Formula & Space group & System & Theory & Remark & Result & lab value \\
\hline
ordered Si$_{0.5}$Sn$_{0.5}$ & Pm$\bar{3}$m & - & PBE & - & E$_{f}$ 0.47 eV per atom & - \\
NiPt & P2 & +1.6% uniaxial strain along [001], other dimensions held & PBE & - & density of states N(E) averaged over approximately E$_{F}$ ± 0.2 eV 1.583 states/eV per atom; near-E$_{F}$ spin polarization -59.41 %; maximum spin magnetic moment on a single atom 0.821 μB; strain energy 3.466 meV per atom; uniaxial stress σ (positive in tension) 5.131 GPa & unstrained Ni0.5Pt0.5 (alloy, Fm-3m): ordered moment = 0.28 μB (for Ni, magnetic diffuse neutron scattering) \\
LiMg & P4/mmm & - & PBE & - & density of states N(E) averaged over approximately E$_{F}$ ± 0.2 eV 0.413 states/eV per atom; orientationally averaged unscreened plasma frequency 6.991 eV; Drude plasma frequency for light polarized in the basal plane 7.039 eV; Drude plasma frequency for light polarized along c 6.894 eV; ρ$_{0λ}$ averaged over transport directions 9.867 10⁻¹⁶ Ω m²; in-plane ρλ product 9.726 10⁻¹⁶ Ω m² & - \\
CaCuS$_{2}$ & P4/mmm & - & PBE & - & crystallographic density D$_{x}$ 3.462 g/cm^3; mean nearest-neighbour (NN) spacing 2.476 Å; a-axis lattice constant 4.614 Å; c-axis length 3.779 Å; ⟨d$_{NN}$⟩ (S site, 2-fold coordination) 2.307 Å & - \\
A-La$_{2}$O$_{3}$ & - & ε$_{biax}$ = +1.5% in the (0001) plane & r²SCAN & without LO-TO splitting & maximum zone-center phonon frequency (no LO-TO splitting) 438 cm^-1 & unstrained La2O3 (P-3m1): highest zone-centre phonon = 408 cm⁻¹ (single crystal, Raman spectroscopy) \\
PtNiSi$_{2}$ & Pmn2$_{1}$ & - & PBEsol & - & density of states N(E) averaged over approximately E$_{F}$ ± 0.2 eV 0.280 states/eV per atom & - \\
ordered Sn$_{0.3}$Si$_{0.7}$ & I$\bar{4}$m2 & uniaxial strain ε = +0.75% along [001] & GFN1-xTB (tight binding) & - & strain energy 0.339 meV per atom; uniaxial stress σ (positive in tension) 0.471 GPa & - \\
GaAlO3 & Cm & +1% biaxial strain in the (001) plane & PBEsol & - & d$_{max}$ from O to its first coordination shell 2.096 Å; out-of-plane strain normal to (001) -0.572 % & - \\
PtZnGe$_{2}$ & P$\bar{3}$m1 & - & PBEsol+SOC & - & density of states at the Fermi level 0.415 states/eV per atom; mean magnitude of the group velocity on the Fermi surface 7.664 10⁵ m/s & - \\
In$_{2}$AlP$_{2}$As & P3m1 & - & GW (G₀W₀@PBE) & - & calculated E$_{g}$ 1.26 eV & - \\
Al$_{3}$As$_{2}$Sb & P3m1 & ε$_{biax}$ = +0.5% in the (0001) plane & PBEsol & - & atomic volume 25.1 Å3/atom & - \\
Cs$_{2}$TlScBr$_{6}$ & Fm$\bar{3}$m & - & PBE & - & atomic volume 40.6 Å3/atom & - \\
ordered PbSe$_{0.6}$Te$_{0.4}$ & C2/m & ε$_{biax}$ = -0.5% in the (001) plane & PET-MAD-S 1.6 (machine-learned potential) & - & strain energy 0.374 meV per atom; mean in-plane stress (negative in compression) -0.373 GPa & - \\
Pt$_{2}$HgS$_{3}$ & P$\bar{3}$m1 & - & MACE-MPA-0 (machine-learned potential) & - & atomic volume 20.4 Å3/atom & - \\
monoclinic LiBO$_{2}$ & - & uniaxial strain ε = -2.25% along [001] & PBEsol & - & atomic volume 9.1 Å3/atom & unstrained LiBO2 (P21/c): volume = 9.26 Å³/atom (diffraction) \\
ordered WSe$_{1.5}$S$_{0.5}$ & Pm & - & GFN1-xTB (tight binding) & - & atomic volume 18.2 Å3/atom & - \\
Cs$_{2}$SnI$_{6}$ & Fm$\bar{3}$m & - & HSE06@PBE & - & calculated E$_{g}$ 0.96 eV & - \\
Sr$_{2}$ZrHfO$_{6}$ & Amm2 & - & MACE-MPA-0 (machine-learned potential) & - & wavenumber of the lowest-lying optical phonon at the Brillouin zone centre (negative if imaginary) 18.71 cm^-1 & - \\
V$_{2}$W$_{3}$ & C2/m & uniaxial strain ε = +3.6% along [001] & PET-MAD-S 1.6 (machine-learned potential) & - & atomic volume 15.2 Å3/atom & - \\
Bh-ordered CoPt & - & pressure: 6 GPa & LAK & - & total magnetic moment per atom 1.19 μB per atom & CoPt (tetragonal, P4/mmm) at ambient pressure: saturation moment per atom = 1.18 μB \\
Ba4As2O & I4/mmm & on the lattice of Ba4Sb2O & PBEsol & - & bulk modulus K 28 GPa & - \\
D023 HfAl$_{3}$ & I4/mmm & ε$_{biax}$ = +2.25% in the (100) plane & r²SCAN & - & c-axis length 17.44 Å; crystallographic density D$_{x}$ 6.196 g/cm^3; mean nearest-neighbour (NN) spacing 2.825 Å; shortest Al–neighbor distance in the first coordination shell 2.825 Å; d$_{max}$ from Al to its first coordination shell 3.046 Å; out-of-plane strain normal to (100) -1.180 % & unstrained HfAl3 (I4/mmm): a = 3.988, c = 17.157 Å (diffraction); unstrained HfAl3 (I4/mmm): density = 6.31 g/cm³ (X-ray) \\
Ca3V2O5F2 & I4/mmm & - & r²SCAN & - & total magnetic moment per atom 0.00 μB per atom & - \\
Au$_{2}$HgSn & P$\bar{6}$m2 & pressure: 2 GPa & MACE-MPA-0 (machine-learned potential) & - & atomic volume 23.3 Å3/atom & - \\